Cu2CdSnSe4 (I-42m): theory against experiment

Density: calculated: LDA 6.03 g/cm³ | expt.: 5.75 g/cm³ (tetragonal, experimental density); 5.77 g/cm³ (stannite, 298 K); 5.778 g/cm³ (stannite, 300 K, X-ray)
Band gap: calculated: LDA 0.00 eV | expt.: 0.9 eV; 0.96 eV (tetragonal); 0.98 eV
Volume: calculated: LDA 23.21 Å³/atom | expt.: 24.26 Å³/atom (diffraction)